First-principles data

Formula & Space group & System & Functional & Remark & Result & experiment \\
\hline
CaZrO3 & P3m1 & (0001) plane strained biaxially by -1% & SevenNet-l3i5+D3(BJ) (machine-learned potential) & - & volume 13 Å³/atom & unstrained CaZrO3 (Pm-3m): volume = 12.99 Å³/atom (diffraction) \\
TiCrCSi & R3m & -4.5% uniaxial strain along [0001] & r²SCAN & - & volume 12 Å³/atom & - \\
K3P & P63/mmc & - & PET-OMAD-S (machine-learned potential) & - & volume 34 Å³/atom & - \\
NiAs-type TiSb & P63/mmc & - & PBEsol & - & lowest optical phonon at the zone centre (negative if imaginary) 143.6 cm⁻¹ & - \\
Ga2TeSe & P-3m1 & +1.5% strain along the [1-100] axis, no transverse cell relaxation & MACE-MPA-0+D3(BJ) (machine-learned potential) & - & lowest optical phonon at the zone centre (negative if imaginary) 22.09 cm⁻¹ & - \\
NiF2 & - & two-dimensional crystal & PBE & - & lowest optical phonon at the zone centre (negative if imaginary) 279.2 cm⁻¹ & - \\
AgCuAs2S2 & Pmn21 & ε_[100] = -1.5%, uniaxial & PBEsol & - & lattice constant a 3.752 Å; lattice constant b 11.71 Å; lattice constant c 5.641 Å; density 5.167 g/cm³; mean distance to the nearest neighbour 2.299 Å; shortest distance from Ag to its first shell of neighbours 2.464 Å & - \\
Sb2TiScO6 & Pmm2 & - & PBE & - & volume 14 Å³/atom & - \\
Nb2Cr2CN & P4mm & -4.5% uniaxial strain along [100] & PBEsol & - & volume 11 Å³/atom & - \\
In2AlAs2Sb & Imm2 & constrained to the In2AlP2Sb lattice & PBEsol & - & calculated smallest direct gap 0.281 eV & - \\
Sc3AlN4 & I4/mmm & (001) plane strained biaxially by +0.5% & PBE & - & calculated band gap 0.4 eV & - \\
W2MoSi6 & C222 & (100) plane strained biaxially by -2.4% & PBEsol & - & energy relative to the unstrained cell 27.33 meV/atom; mean in-plane stress, positive in tension -14.37 GPa & - \\
MoSeTe & - & two-dimensional crystal & LDA & doubtful & electron affinity 4.2 eV & - \\
Cr2OTeI2 & Pmm2 & - & HSE06 & - & calculated band gap 0.0 eV & - \\
KHAs2O6 & P21/c & (100) plane strained biaxially by +3.6% & PBE & - & volume 15 Å³/atom & unstrained KHAs2O6 (P21/c): volume = 13.29 Å³/atom (293 K, diffraction) \\
SnGeSe4 & P-421m & - & r²SCAN & - & formation energy -0.1 eV/atom & - \\